Simulation summary

compound & symmetry & system & theory & volume [Å³/atom] & measured \\
\hline
BrMg2P & R3m, no. 160 & - & GGA-PBEsol & 27.0 & - \\
CuRh & P-6m2, no. 187 & - & MACE-MPA-0 (machine-learned potential) & 13.3 & - \\
Cl4CuSb & P2/m, no. 10 & - & PBE+D3(BJ) & 24.7 & - \\
Pb3Si5 & Pmm2, no. 25 & +2% isotropic strain within the (001) plane & r2SCAN+rVV10 & 27.0 & - \\
Al3B4N7 & Cm, no. 8 & under 2 GPa pressure & r2SCAN+rVV10 & 10.2 & - \\
BaCa2O9Ti3 & Cmmm, no. 65 & under 1.5 GPa pressure & GGA-PBE & 12.1 & - \\
baddeleyite-type NNbO & - & +3% isotropic strain within the (001) plane & MACE-MPA-0 (machine-learned potential) & 11.5 & unstrained NNbO (P21/c): volume 10.65 Å³/atom (diffraction) \\
antiperovskite InLa3N & Pm-3m, no. 221 & - & GGA-PBEsol & 26.0 & volume 26.96 Å³/atom (diffraction) \\
BiCl6NaRb2 & P4/mmm, no. 123 & -1% isotropic strain within the (001) plane & PET-OMAD-S+D3(BJ) (machine-learned potential) & 30.3 & - \\
O5STi & Pnma, no. 62 & -0.8% isotropic strain within the (001) plane & GGA-PBEsol & 13.6 & unstrained O5STi (Pnma): volume 12.95 Å³/atom (298 K, diffraction) \\
Al2Ni3Pt3 & Pmmm, no. 47 & +1.6% isotropic strain within the (001) plane & PET-OMat-S (machine-learned potential) & 13.4 & - \\
HfMoN2 & P-3m1 & -1.5% biaxial strain in the (0001) plane & GGA-PBE & 10.8 & - \\
C5SiSn6 & Cm, no. 8 & - & PET-OMAD-S (machine-learned potential) & 18.1 & - \\
Br3N3Pb2Zr2 & Pmm2, no. 25 & - & GGA-PBE & 25.3 & - \\
ordered TiGa0.25Al0.75 & Pmmm, no. 47 & +1% isotropic strain within the (010) plane & GGA-PBE & 16.3 & - \\
Au4Ru & R-3m, no. 166 & +1.5% isotropic strain within the (0001) plane & GGA-PBE & 17.3 & - \\
CdS & P63mc, no. 186 & ε_[0001] = +1.5%, uniaxial & MACE-MPA-0 (machine-learned potential) & 26.5 & unstrained CdS (F-43m): volume 24.81 Å³/atom (diffraction) \\
Re3S4TaTe4 & R3m, no. 160 & - & r²SCAN & 22.3 & - \\
Cu2Co5Ni & P4/mmm & - & EAM (force field) & 11.3 & - \\
ordered Ga0.5Al0.5N & P3m1, no. 156 & -0.5% isotropic strain within the (0001) plane & BLYP & 11.4 & - \\
KBSi2O6 & P212121 & -3% uniaxial strain along [001] & PET-OMat-S+D3(BJ) (machine-learned potential) & 12.1 & unstrained KBSi2O6 (P212121): volume 12.23 Å³/atom (diffraction) \\
Ni2S2Tl & I4/mmm, no. 139 & - & GGA-PBEsol & 17.3 & volume 18.36 Å³/atom (diffraction) \\
portlandite (CaH2O2) & - & -0.75% isotropic strain within the (0001) plane & PBE+D3(BJ) & 10.5 & unstrained CaH2O2 (P-3m1): volume 10.96 Å³/atom (diffraction) \\
ordered Ge0.75Sn0.25 & P-3m1, no. 164 & +0.8% isotropic strain within the (0001) plane & GGA-PBE & 27.2 & - \\
C6Si5V & P3m1, no. 156 & ↑↓↑↓ spin stacking of (0001) planes & GGA-PBEsol & 10.6 & - \\
SnGeSb2Te5 & Cm & - & PET-OMat-S (machine-learned potential) & 33.7 & - \\
As2BGa & P-4m2, no. 115 & under 4 GPa pressure & GGA-PBE & 17.7 & - \\
CaNSbZn2 & Pmmm, no. 47 & - & PET-OMAD-S (machine-learned potential) & 17.4 & - \\
Tm5Ni2Bi & I4/mcm & - & GGA-PBE & 24.0 & - \\
WReO6 & Pmma & - & MACE-MPA-0 (machine-learned potential) & 14.0 & - \\
Hg2K & Imma, no. 74 & ε_[100] = +1.2%, uniaxial & GGA-PBE & 34.6 & unstrained Hg2K (Imma): volume 30.55 Å³/atom (diffraction) \\
WMoO6 & Cmmm & - & GGA-PBEsol & 15.0 & - \\